According to r2SCAN meta-GGA, a (112̄0)-oriented surface of potassium copper cobalt hydride (K₂CuCoH₆) in P3̄m1 (11.1 Å thin film) has a surface formation energy of 0.43 J/m^2. At the DFT (PBEsol) level, a neutral gallium-on-indium antisite defect (site 1 of 2) in scandium indium gallium nitride (Sc₃In₃Ga₂N₈) in C2/m (48-site supercell, all Δμ = 0 relative to the elemental phases) shows a defect formation enthalpy ΔHf of -0.69 eV. At the r2SCAN meta-GGA level, calcium vanadium oxide (Ca₆VO₈) in Fm3̄m shows a net magnetic moment μ of 0.07 μB per atom. At the WC level, ordered In₀.₅Ga₀.₅P(112̄0) surface in R3̄m (6.0 Å thin film) shows an E_vac − E_CBM of 4.61 eV. At the DFT (PBEsol) level, a (101̄1)-oriented surface of V-Co compound V₇Co₆ in R3̄m (8.0 Å thin film) shows a mean density of states in a window of roughly ±0.2 eV centred on EF of 1.509 states/eV per atom. At the r2SCAN meta-GGA level, a (100)-oriented surface of Ti-Ta-Ni-Al compound Ti₂TaNi₂Al₅ in P4/mbm (8.6 Å thin film) shows a mean density of states in a window of roughly ±0.2 eV centred on EF of 0.421 states/eV per atom. According to DFT-LDA, zinc incorporated on the gallium sublattice in a sheet of BiSb₂GaSe₆ (1/4 substitution) (remark: doubtful: it includes the strain energy of another functional's geometry) has an energy of substitution of 0.20 eV. According to HSE06 hybrid DFT, a two-dimensional crystal of TlCaSCl in R3m (2-layer) (remark: doubtful) has an ionization energy of 7.56 eV. At the HISS level, lead tin mercury telluride (PbSn₂HgTe₄) in P2/m shows a mean density of states in a window of roughly ±0.4 eV centred on EF of 0.226 states/eV per atom. According to r2SCAN meta-GGA, tungsten trioxide in P4/nmm has a calculated band gap of 0.91 eV. As measured, WO3 (P21/c) has a band gap of 2.7 eV. According to N12-SX, a (001)-oriented surface of rubidium potassium sulfide (RbKS) in Pnma (9.4 Å thin film) (remark: doubtful: it includes the strain energy of another functional's geometry) has a surface formation energy of 0.25 J/m^2. According to r2SCAN meta-GGA, the Mg-Fe-Rh-Al compound MgFeRh₄Al₂ in P4/mmm has a mean density of states in a window of roughly ±0.4 eV centred on EF of 0.210 states/eV per atom, a near-EF spin polarization of 4.83 % and a maximum local spin moment of 3.376 Bohr magnetons. According to HSE06 hybrid DFT, a (101̄0)-oriented surface of magnesium scandium boride (MgSc₂B₆) in P6/mmm (9.3 Å thin film) has a calculated band gap of 0.00 eV. At the r2SCAN meta-GGA level, cadmium incorporated on the magnesium sublattice in Mg-Hf-Ni-Zn compound MgHfNiZn in F4̄3m (1/8 substitution) shows a mean density of states in a window of roughly ±0.4 eV centred on EF of 0.486 states/eV per atom. According to DFT-LDA, iridium incorporated on the silicon sublattice (site 1 of 2) in silica in Ibam (16.7% Ir-doped) (remark: doubtful) has a calculated largest spacing between adjacent energy levels near the Fermi level of 1.078 eV. In the lab, undoped SiO2 (hexagonal, P3121) shows a band gap of 8.9 eV (direct). At the DFT (PBEsol) level, a neutral Zr vacancy (14-fold site) in Zr4O in Pm-3m (40-atom cell, O-rich) shows a defect formation enthalpy ΔHf of 0.86 eV. At the r2SCAN meta-GGA level, Zr4MgTi11Ru8 in I4mm shows a mean density of states in a window of roughly ±0.4 eV centred on EF of 0.698 states/eV per atom. According to r2SCAN meta-GGA, strontium vanadium aluminum sulfide (SrVAlS₄) in P4/nbm has a net magnetic moment μ of 0.29 μB per atom. According to PBE0, a neutral sulfur-site vacancy in calcium sulfate in I4₁/a (calculated in a cell of 24 atoms) (remark: doubtful) has a calculated largest spacing between adjacent energy levels near the Fermi level of 3.268 eV. At the DFT (PBEsol) level, hafnium tungsten silicide (Hf₂WSi₂) in P4/mbm shows a volume per atom of 16.3 A^3/atom. According to DFT (PBEsol), zirconium titanium molybdenum germanide (ZrTi₃Mo₄Ge₄) in Pm has a mean density of states in a window of roughly ±0.4 eV centred on EF of 0.538 states/eV per atom and a ΔE_mix vs. Pnma ZrMoGe and Pnma TiMoGe of 9.462 meV/atom. According to DFT-LDA, nickel germanide (NiGe₄) in P4/nbm (remark: doubtful: it includes the strain energy of another functional's geometry) has a formation energy from the elements of -0.06 eV per atom. At the HSE06 hybrid DFT level, nitrogen incorporated on the boron sublattice (site 2 of 5) in magnesium heptaboride in C2/m (1/56 substitution) shows a calculated largest spacing between adjacent energy levels near the Fermi level of 1.189 eV and a calculated electronic gap between occupied and empty levels of 0.613 eV. Experiment gives undoped MgB7 (Imma) a band gap of 1.9 eV (single crystal, UV-vis spectroscopy). According to r2SCAN meta-GGA, a (100)-oriented surface of scandium titanium tantalum oxide (ScTiTaO₆) in P4₂nm (9.4 Å thin film) has an E_vac − E_CBM of 4.77 eV.